[DFT-PBE] AlScN2 [C2/m] (remark: doubtful: it includes the strain energy of another functional's geometry): formation enthalpy = -1.4 eV per atom
[AM05] face-centered cubic gold, neutral interstitial C atom (C_i), 27-atom simulation cell, with respect to the elemental phases (remark: doubtful: it includes the strain energy of another functional's geometry): E_form = 3.8 eV
[rev-vdW-DF2] Sn2SSe [P21/m], ultrathin sheet, 1L: electron affinity (EA) = 3.6 eV
[DFT-PBE] HfTiO4 [C2/m], (100) surface, 15.0 Å film (remark: doubtful: it includes the strain energy of another functional's geometry): surface formation energy = 1.1 J m⁻²
[DFT-r2SCAN] dolomite-type CdMgC2O6 [R-3]: cell length a = 4.795 Å, unit-cell parameter c = 15.54 Å [expt.: a = 4.779, c = 15.688 Å (295 K, powder XRD)]
[DFT-PBEsol] GaIn2Sb3 [P3m1], neutral Sb antisite on the In site (Sb_In) (site 1 of 2), 24-atom simulation cell, with respect to the elemental phases: E_form = 1.4 eV
[DFT-PBE] Hf2CO (10-10) surface [R-3m], 4.7 Å thin film: electronic density of states near the Fermi level (within about 0.2 eV) = 0.431 states/eV per atom
[DFT (LDA)] Sc3Ga2N5 [C2/m], (100) surface, 13.9 Å film: surface formation energy = 1.9 J m⁻²
[DFT-r2SCAN] rhombohedral boron nitride, ultrathin sheet, thickness of 4 layers (remark: doubtful): ionization potential (IP) = 5.7 eV
[DFT-PBE] GaInSc2O6 (10-10) surface [P-3m1], 5.8 Å thin film: electron affinity (EA) = 4.4 eV
[DFT-PBEsol] zinc telluride [P63mc], neutral Zn-site vacancy (V_Zn) (site 1 of 3), supercell of 36 atoms, under tellurium-rich conditions: E_form = 1.4 eV
[DFT-PBE] Hf2ZrC3 [Immm]: cell length a = 3.303 Å, unit-cell parameter b = 4.670 Å, unit-cell parameter c = 9.910 Å, calculated density = 10.52 g/cc, average nearest-neighbour interatomic distance = 2.328 Å, minimum nearest-neighbour distance = 2.325 Å
[PET-OMAD-S (machine-learned potential)] molybdenum diphosphide (010) surface [Cmc21], 5.6 Å thin film: surface formation energy = 1.4 J m⁻²
[DFT-PBEsol] SnSi2Ge3 [P3m1], neutral Ge-site vacancy (V_Ge) (next to 1 Si and 3 Sn), 24 atoms per supercell: mean outward NN displacement Δr around the defect = -0.365 Å, maximum change in position of a host atom = 0.415 Å
[DFT-PBEsol] InGa3Al2As6 [P3m1]: theoretical HOMO-LUMO gap = 0.020 eV
[r2SCAN+D3(BJ)] In3GaSe4 [Pm]: theoretical VBM–CBM gap = 0.8 eV